Pd7Cd in Fm-3m was studied in GFN1-xTB (tight binding), where its bulk modulus B equals 124 GPa.
Within GGA-PBEsol, MgAu2GeS2Se2 in C2 (remark: doubtful) is found to have a ⟨ε_∞⟩ of 7.882 and a directionally averaged long-wavelength refractive index of 2.808.
LaYMo2N6 in Amm2 ((010)-plane biaxial strain: -2.25%, cell clamped out of plane) was studied in r²SCAN (remark: without LO-TO splitting), where its top zone-centre optical mode equals 965 cm⁻¹.
Within r²SCAN, Cs3Rb2CuSb2 in R-3m (+3% shear, axes [0001] and [11-20]) is found to have a static dielectric constant ε_0 of 13.
Co2RuSi2 in Fmmm was studied in r2SCAN+rVV10, where its average volume per atom equals 12 Å³/atom.
ZrIr2Li in P4/mmm was studied in LDA, where its density of states N(E) averaged over approximately E_F ± 0.2 eV equals 0.523 states/eV per atom.
Within HSE, MoGaB4 in P6/mmm (remark: doubtful: it includes the strain energy of another functional's geometry) is found to have an enthalpy of formation of 0.0 eV atom⁻¹.
rutile SnO2 in P42/mnm was studied in LDA, where its average volume per atom equals 12 Å³/atom. As measured, SnO2 (P42/mnm) has a volume of 11.91 Å³/atom (diffraction).
K2MgGeSe4 in I-42m ((110)-plane biaxial strain: +3.6%, cell clamped out of plane) was studied in r²SCAN, where its mean NN distance equals 2.688 Å, its minimum first-shell distance around Mg equals 2.659 Å and its distance from magnesium to the furthest atom in its first coordination sphere equals 2.661 Å.
Within LDA, WTaS3Se in P3m1 is found to have an enthalpy of formation of -0.9 eV atom⁻¹.
BiAgSeS in P3m1 was studied in HSE, where its calculated direct band gap equals 1.301 eV.
Y2B in R-3m was studied in SOGGA, where its enthalpy of formation equals 0.1 eV atom⁻¹.
Within r²SCAN, BaGeO3 in R-3 (-0.5% biaxial strain in the (11-20) plane) is found to have an average volume per atom of 14 Å³/atom.
Within TASK, K2H6GeO6 in R-3 (remark: doubtful) is found to have a directional harmonic mean hole mass ⟨1/m_h*⟩⁻¹ of 6.269 m_0.
Within HSE, ordered CdS0.5Se0.5 in I-42d is found to have a lowest ω_opt(Γ) (< 0 if imaginary) of 50.49 cm⁻¹.
Within HSE, AuCrS2 in R-3m (under biaxial strain of -1% in the (10-10) plane) is found to have a total magnetic moment per atom of 0.0 Bohr magnetons per atom.